When Ge2Y2Te5 [P-3m1] (-1% [1-100] uniaxial strain) is calculated with PBE0@PBE, the calculated lowest direct bandgap is 1.892 eV.

We ran WC on Al2LuLaO6 [P4/mmm] and found that its calculated lowest direct bandgap is 3.348 eV.

We ran GGA-PBEsol on ScPb2NbO6 [Amm2] and found that its calculated lowest direct bandgap is 2.682 eV. As measured, ScPb2NbO6 (alloy, Pm-3m) has a band gap of 3.2 eV (optical absorption edge).

When ZnMgSe2 [R3m] is calculated with HSE06@PBE, the calculated lowest direct bandgap is 2.635 eV.

We ran r²SCAN on CdBaOS [Cmcm] and found that its calculated lowest direct bandgap is 2.207 eV.

When SnGeO4 [Cmmm] (shear strain of +0.75% between the [100] and [001] directions) is calculated with GGA-PBE (remark: doubtful: the result may owe much to the strain of another method's geometry), the calculated lowest direct bandgap is 1.027 eV.

When LaSi2TaO8 [I-4m2] (at a pressure of 5 GPa) is calculated with HSE03, the calculated lowest direct bandgap is 4.630 eV.

We ran GW (G0W0@LDA) on TiO2 [Fm-3m] (lattice fixed to that of ZrO2) and found that its calculated lowest direct bandgap is 2.374 eV. In experiments on unstrained TiO2 (anatase, I41/amd), the smallest direct gap is 3.5 eV.

When ZrHf3Se8 [P-42m] is calculated with GGA-PBE, the calculated lowest direct bandgap is 0.458 eV.

When GaBP2 [P3m1] is calculated with HSE06@PBE, the calculated lowest direct bandgap is 1.843 eV.

We ran DFT-LDA on In2PAs [P-4m2] (+0.75% [001] uniaxial strain) (remark: doubtful: the gap is so narrow that the bands may be crossed or inverted) and found that its calculated lowest direct bandgap is 0.071 eV.

We ran PBE0@PBE on HfZrSrBaO6 [Pmmm] and found that its calculated lowest direct bandgap is 6.041 eV.

We ran HSE on PbCdTe2 [P3m1] and found that its calculated lowest direct bandgap is 2.051 eV.

We ran DFT-LDA on ScBa2NbO6 [P4/mmm] and found that its calculated lowest direct bandgap is 0.578 eV.

We ran GGA-PBEsol on cubic ZrO2 [Fm-3m] (at a pressure of 5 GPa) and found that its calculated lowest direct bandgap is 3.834 eV. As measured, ZrO2 (monoclinic, P21/c) at ambient pressure has a smallest direct gap of 5.3 eV (electron energy loss spectroscopy).

When PbSi9 [I-4] (shear strain of +5.4% between the [110] and [001] directions) is calculated with GGA-PBE (remark: doubtful: the gap is so narrow that the bands may be crossed or inverted), the calculated lowest direct bandgap is 0.788 eV.

When Ti2HfBa3O9 [Amm2] is calculated with HSE, the calculated lowest direct bandgap is 4.445 eV.

When Sn4S5Se3 [Cm] (Cm order with 46% unlike pairs) is calculated with HSE06@PBE, the calculated lowest direct bandgap is 1.286 eV. Measurements on SnS1.25Se0.75 (alloy, P-3m1) find an optical gap of 1.71 eV (300 K, piezoreflectance).

When BiTeCl [P63mc] (under biaxial strain of +1.5% in the (0001) plane) is calculated with PBEsol+D3(BJ), the calculated lowest direct bandgap is 1.027 eV. In the lab, unstrained BiTeCl (polar hexagonal layered, P63mc) shows a band gap of 0.7 eV (optical spectroscopy).

When SrCdS2O8 [Amm2] (on the lattice of CaCdS2O8) is calculated with PBE0@PBE, the calculated lowest direct bandgap is 6.637 eV.

When AlSc5N6 [Cm] is calculated with HSE, the calculated lowest direct bandgap is 2.759 eV.

We ran HSE06@PBE on chalcopyrite InLiTe2 and found that its calculated lowest direct bandgap is 2.030 eV. In the lab, it shows a band gap of 1.46 eV (chalcopyrite).

We ran HSE06@PBE on GaIn3TeSe3 [P3m1] (under biaxial strain of -1.2% in the (0001) plane) and found that its calculated lowest direct bandgap is 1.088 eV.

We ran r²SCAN on α-cristobalite SiO2 [P41212] and found that its calculated lowest direct bandgap is 6.344 eV. As measured, SiO2 (P42/mnm) has an optical gap of 8.75 eV (single crystal, 290 K, optical absorption threshold).

When ZrZnI6 [R3] (shear strain of +3% between the [11-20] and [1-100] directions) is calculated with PBE+D3(BJ), the calculated lowest direct bandgap is 1.426 eV.

We ran HSE06@PBE on ZnMg2O3 [P-3m1] (+2% axial strain along [0001] at fixed cross-section) and found that its calculated lowest direct bandgap is 4.584 eV.

When Hf2SnO6 [Immm] is calculated with GGA-PBE, the calculated lowest direct bandgap is 2.112 eV.

We ran PBE0 on Sn3GeTe4 [R3m] (under biaxial strain of +1.2% in the (10-10) plane) and found that its calculated lowest direct bandgap is 0.883 eV.

We ran HSE on MgHg3Ge2Se8 [C2] (+1.6% biaxial strain in the (001) plane, other dimensions held) and found that its calculated lowest direct bandgap is 1.264 eV.

When Zr3Sn3N8 [Imm2] is calculated with r²SCAN, the calculated lowest direct bandgap is 1.286 eV.

We ran GGA-PBEsol on MgCdCr4Se8 [F-43m] (spins alternating (001) planes) and found that its calculated lowest direct bandgap is 0.797 eV.

When Mg5ZnSe6 [C2/m] is calculated with AM05, the calculated lowest direct bandgap is 1.290 eV.